Comparing methods with experiment: volume

PrAgAs2 (Pnma). Calculations give 21.95 Å³/atom with r2SCAN+rVV10 and 22.29 Å³/atom with r2SCAN. Experiment gives 21.57 Å³/atom (diffraction).

TeO2 (Pbca). Calculations give 14.32 Å³/atom with HSE06+D3. Experiment gives 15.36 Å³/atom (diffraction).

Na2CuP (Cmcm). Calculations give 19.96 Å³/atom with PBE, 19.81 Å³/atom with PET-OMat-S (machine-learned potential), 19.75 Å³/atom with HSE06, 19.39 Å³/atom with r2SCAN and 19.24 Å³/atom with PBEsol. Measurements give 20.05 Å³/atom (diffraction).

K2Zr(BO3)2 (R-3m). Calculations give 13.06 Å³/atom with HSE06, 12.61 Å³/atom with r2SCAN+rVV10, 13.42 Å³/atom with PBE, 12.79 Å³/atom with PBEsol and 12.79 Å³/atom with optB88-vdW. In the lab it is 12.83 Å³/atom (diffraction).

Mn3WO6 (R-3). Calculations give 11.86 Å³/atom with r2SCAN+U+rVV10, 11.57 Å³/atom with r2SCAN+rVV10, 11.7 Å³/atom with r2SCAN, 11.89 Å³/atom with HSE06 and 11.75 Å³/atom with r2SCANh. Experiment gives 11.96 Å³/atom (diffraction).

Cs3BiCl6 (C2/c). Calculations give 35.08 Å³/atom with r2SCAN+rVV10. Experiment gives 36.04 Å³/atom (diffraction).

BaGaB4O8(OH)·H2O (P-1). Calculations give 10.78 Å³/atom with r2SCAN. Experiment gives 10.69 Å³/atom (293 K, diffraction) and 10.79 Å³/atom (296 K, diffraction).

(NH4)2Fe(SO4)2·6H2O (P21/c). Calculations give 8.53 Å³/atom with r2SCAN+U+rVV10. Experiment gives 8.80 Å³/atom (diffraction) and 9.03 Å³/atom (diffraction).

CuTaS3 (Pnma). Calculations give 19.43 Å³/atom with r2SCAN+rVV10, 19.91 Å³/atom with r2SCAN, 20.2 Å³/atom with HSE06, 19.02 Å³/atom with PBEsol and 18.93 Å³/atom with PET-OMat-S+D3(BJ) (machine-learned potential). Experiment gives 19.80 Å³/atom (diffraction).

Pb9(ClO4)2F16 (R-3). Calculations give 16.29 Å³/atom with r2SCAN+rVV10. Experiment gives 16.84 Å³/atom (150 K, diffraction).

Sn2P2Se6 (P21/c). Calculations give 26.22 Å³/atom with optB88-vdW, 26.96 Å³/atom with r2SCAN, 27.23 Å³/atom with PBE, 27.04 Å³/atom with PBE0 and 27 Å³/atom with HSE06. In the lab it is 25.25 Å³/atom (diffraction) and 25.23 Å³/atom (diffraction).

Heusler TmAu2In. Calculations give 20.96 Å³/atom with PBE, 20.74 Å³/atom with PET-OMat-S (machine-learned potential), 20.34 Å³/atom with PBEsol, 20.34 Å³/atom with r2SCAN and 20.48 Å³/atom with r2SCAN+rVV10. Experiment gives 20.14 Å³/atom (diffraction).